First-principles data

Q: What does r2SCAN meta-GGA give for Y3PdAg2 (space group P4/mmm, tetragonal) (at 0.5 gigapascals)?
A: The volume change is -0.621 %.

Task: estimate the DFT (PBEsol) result for Ga3B2P5 (space group Imm2, orthorhombic) (remark: doubtful).
Answer: static dielectric constant 12.2

Task: estimate the rSCAN result for NaKTe (space group F-43m, cubic).
Answer: calculated minimum direct band gap 2.449 eV

Task: estimate the HISS result for VNi (space group P4/mmm).
Answer: Debye temperature from elastic constants 515.6 K

Task: estimate the HISS result for VSeBr (space group P21/m, monoclinic) (at 2 gigapascals).
Answer: maximum local spin moment 2.099 Bohr magnetons

Q: What does DFT (PBEsol) give for NaLiRaSnSe4 (space group I-4, tetragonal)?
A: The volume is 28.4 Å³/atom.

Task: estimate the SCAN+rVV10 result for ordered Mg0.8Zn0.2S (space group I-4m2, tetragonal) (using the Mg4ZnSe5 cell parameters).
Answer: calculated E_gap 2.96 eV

Task: estimate the WC result for TiV2Ga4 (space group I4/mmm, tetragonal).
Answer: electronic density of states near the Fermi level (within about 0.2 eV) 0.409 states/eV per atom

Task: estimate the PET-MAD-S 1.6 (machine-learned potential) result for MgHg4Se5 (space group R3m).
Answer: volume 29.1 Å³/atom

Q: What does optPBE-vdW give for Cu4Si (space group I4/m, tetragonal)?
A: The volume is 12.3 Å³/atom.

Task: estimate the DFT-LDA result for CdHg5Te6 (space group P3m1, trigonal) (-0.8% uniaxial deformation along [0001]).
Answer: E(ε) − E(0) 0.349 meV/atom and applied uniaxial stress (σ > 0 for tension) -0.413 GPa

Q: What does DFT-LDA give for WMoIrRu (space group Pmmm, orthorhombic)?
A: The volume is 14.4 Å³/atom.

Q: What does r2SCAN meta-GGA give for SnC (space group P3m1) (+1.6% biaxial strain in the (0001) plane) (remark: doubtful)?
A: The static dielectric constant is 13.7.

Q: What does DFT (PBEsol) give for Y4Se3OF4 (space group I4mm)?
A: The average high-frequency dielectric constant is 5.764, the directionally averaged long-wavelength refractive index is 2.401 and the n_e − n_o is -0.328.

Task: estimate the HSE06 hybrid DFT result for MnP-type nickel monosilicide (-1% uniaxial deformation along [100]) (remark: without LO-TO splitting).
Answer: highest-frequency Γ mode without LO–TO splitting 417 1/cm
As measured, NiSi (Pnma) has a highest zone-centre phonon of 398 cm⁻¹ (film, Raman scattering at room temperature).

Task: estimate the PET-OMAD-S (machine-learned potential) result for Ca3Cd2 (space group Immm, orthorhombic).
Answer: G_VRH 8.46 GPa, Young's modulus (Voigt–Reuss–Hill average) 23.11 GPa, ν_H 0.366, isotropic aggregate V_P 3.260 km/s, isotropic aggregate V_S 1.498 km/s and Debye temperature from elastic constants 161.0 K

Task: estimate the DFT (PBEsol) result for YSc2AlN4 (space group Pmmm, orthorhombic) (remark: without LO-TO splitting).
Answer: highest-frequency Γ mode without LO–TO splitting 636 1/cm

Task: estimate the DFT (PBEsol) result for Ti2Sn (space group P63/mmc, hexagonal) (at 4 gigapascals).
Answer: lowest zone-center optical phonon frequency (negative if imaginary) 66.03 1/cm

Task: estimate the AM05 result for MgYCu2 (space group P63/mmc).
Answer: electronic density of states near the Fermi level (within about 0.2 eV) 0.760 states/eV per atom

Task: estimate the MEAM (force field) result for PtCu3 (space group Pm-3m, cubic) (biaxial ε_∥ = +1.2%, (001) plane).
Answer: volume 12.8 Å³/atom

Task: estimate the PET-OMat-S (machine-learned potential) result for NiAgIn (space group F-43m, cubic).
Answer: lowest zone-center optical phonon frequency (negative if imaginary) 121.0 1/cm

Q: What does PBEsol+SOC give for K2CoF2Br2 (space group C2/m, monoclinic) (biaxial ε_∥ = +2%, (001) plane)?
A: The maximum local spin moment is 2.542 Bohr magnetons and the highest atom-resolved orbital moment m_L in absolute value is 0.192 Bohr magnetons.

Task: estimate the DFT (PBEsol) result for Pb2Zn3S2Se3 (space group R3m).
Answer: directionally averaged hole effective mass (harmonic mean) 0.392 m0

Q: What does DFT (PBEsol) give for SrLa2S2F4 (space group I4/mmm, tetragonal) (biaxial ε_∥ = -1%, (001) plane)?
A: The lowest zone-center optical phonon frequency (negative if imaginary) is 73.17 1/cm.